DFT results

1. L10 CoPt, +2.4% uniaxial strain along [110], other dimensions held: MACE-MPA-0 (machine-learned potential) frequency of the lowest Γ-point optical mode (negative values denote imaginary frequencies) 132.1 1/cm
2. SrCaAl2Si2O8F2 in C2, -0.75% biaxial strain in the (010) plane: PBEsol E_strain 1.014 meV per atom, half-trace of the in-plane stress tensor (compression negative) -1.976 GPa
3. ZrSn2S2Se4 in P3m1, -1.2% uniaxial strain along [0001]: MACE-MPA-0+D3(BJ) (machine-learned potential) (remark: without LO-TO splitting) highest Γ-point phonon frequency 309 1/cm
4. TaWN2 in P31m: HSE06 formation enthalpy -0.60 eV per atom
5. Rb2ZrF4Cl2 in C2/m, on the lattice of Rb2TiF4Cl2: r2SCAN (remark: without LO-TO splitting) highest Γ-point phonon frequency 564 1/cm
6. BiScS3 in P21/m: r²SCAN-L (remark: doubtful: it includes the strain energy of another functional's geometry) formation enthalpy -1.28 eV per atom
7. PbSnSSe in P2/m: optB88-vdW formation enthalpy -0.58 eV per atom
8. KAlSiO4 in I-4: MACE-MPA-0 (machine-learned potential) atomic volume 16.0 Å^3/atom; vs measured: KAlSiO4 (P63): volume 14.32 Å³/atom (diffraction)